[MACE-MPA-0 (machine-learned potential)] CsVI3 in P6_3/mmc (remark: not the ground state; without LO-TO splitting): highest Γ-point phonon frequency = 213 cm^-1
[HSE06] PdNi2Ga in P4/mmm, +1.6% biaxial strain in the (110) plane, other dimensions held (remark: doubtful: it relaxed to a cell whose proportions differ from the given one's by over 8%; without LO-TO splitting): highest Γ-point phonon frequency = 230 cm^-1
[PET-OMat-S (machine-learned potential)] Ti2Ta2Ru in I4/mmm, on the lattice of Ti2Mo2Ru (remark: without LO-TO splitting): highest Γ-point phonon frequency = 342 cm^-1
[PET-OMat-S (machine-learned potential)] Ta6NiPt3 in Amm2 (remark: without LO-TO splitting): highest Γ-point phonon frequency = 179 cm^-1
[r2SCAN] Hg2SnGeP4 in I-4 (remark: without LO-TO splitting): highest Γ-point phonon frequency = 364 cm^-1
[r2SCAN] Ba2TaO4 in I4/mmm, at 2 GPa (remark: without LO-TO splitting): highest Γ-point phonon frequency = 561 cm^-1
[r2SCAN] AgIO3 in R3m (remark: without LO-TO splitting): highest Γ-point phonon frequency = 746 cm^-1
[r2SCAN] CdZn2SeTe2 in P2, +1.2% uniaxial strain along [010] (remark: without LO-TO splitting): highest Γ-point phonon frequency = 196 cm^-1
[r2SCAN] Al2B3N4As in Imm2 (remark: without LO-TO splitting): highest Γ-point phonon frequency = 1006 cm^-1
[PBEsol] LiBiW2O8 in I-4 (remark: without LO-TO splitting): highest Γ-point phonon frequency = 896 cm^-1
[PET-OMat-S (machine-learned potential)] CaAgZnSi2 in I-4m2, +1.5% biaxial strain in the (001) plane (remark: without LO-TO splitting): highest Γ-point phonon frequency = 438 cm^-1
[HSE06] In2SnS5 in P1, on the lattice of In2SnSe5 (remark: without LO-TO splitting): highest Γ-point phonon frequency = 378 cm^-1
[PBEsol] In5NSb4 in I-4 (remark: without LO-TO splitting): highest Γ-point phonon frequency = 457 cm^-1
[r2SCAN] K2Na2SeTe in P4mm (remark: without LO-TO splitting): highest Γ-point phonon frequency = 199 cm^-1
[MACE-MPA-0 (machine-learned potential)] RhCuAl3 in I4mm (remark: without LO-TO splitting): highest Γ-point phonon frequency = 308 cm^-1
[r2SCAN] Rh10SnPb in C2/m, +2% uniaxial strain along [100], other dimensions held (remark: without LO-TO splitting): highest Γ-point phonon frequency = 211 cm^-1
[HSE06] Sr2PdPt in R3m (remark: without LO-TO splitting): highest Γ-point phonon frequency = 178 cm^-1
[LDA] LaFe2Ge2 in I4/mmm, +1.6% uniaxial strain along [100] (remark: without LO-TO splitting): highest Γ-point phonon frequency = 326 cm^-1
[PET-MAD-S 1.6 (machine-learned potential)] Sn2GeC5 in Pm (remark: without LO-TO splitting): highest Γ-point phonon frequency = 1740 cm^-1
[r2SCAN] Sn5Ge4Pb3 in P3m1 (remark: without LO-TO splitting): highest Γ-point phonon frequency = 233 cm^-1
[PET-MAD-S 1.6 (machine-learned potential)] CsYW2O8 in P-3m1 (remark: without LO-TO splitting): highest Γ-point phonon frequency = 968 cm^-1
[PBEsol] Ru2Ga3 in I4/mmm, +1.5% uniaxial strain along [100] (remark: without LO-TO splitting): highest Γ-point phonon frequency = 239 cm^-1
[PET-OMat-S (machine-learned potential)] MoGe in Pm-3m (remark: without LO-TO splitting): highest Γ-point phonon frequency = 191 cm^-1
[LDA] MgHfF6 in Fm-3m (remark: without LO-TO splitting): highest Γ-point phonon frequency = 704 cm^-1
[PBEsol] SnMo3Se8 in R-3 (remark: without LO-TO splitting): highest Γ-point phonon frequency = 241 cm^-1
[WC] Mg3Se2Te in Imm2 (remark: without LO-TO splitting): highest Γ-point phonon frequency = 295 cm^-1
[PBEsol] In2AlP3 in C222_1 (remark: without LO-TO splitting): highest Γ-point phonon frequency = 421 cm^-1
[PBEsol] Zn5S4Te in R3m, at 3 GPa (remark: without LO-TO splitting): highest Γ-point phonon frequency = 355 cm^-1
[PET-OMat-S (machine-learned potential)] In5GaP5As in P3m1, +1% biaxial strain in the (11-20) plane (remark: without LO-TO splitting): highest Γ-point phonon frequency = 332 cm^-1
[PBEsol] LiMgPtAs in F-43m, on the lattice of LiMgPtSb (remark: without LO-TO splitting): highest Γ-point phonon frequency = 292 cm^-1
[HSE06] ThSi2-type YSi2, +1.5% biaxial strain in the (001) plane, other dimensions held (remark: without LO-TO splitting): highest Γ-point phonon frequency = 415 cm^-1
[N12] SrMoO4 in R-3m (remark: without LO-TO splitting): highest Γ-point phonon frequency = 795 cm^-1 [observed: SrMoO4 (I41/a): highest zone-centre phonon = 886 cm⁻¹ (powder, FT-Raman)]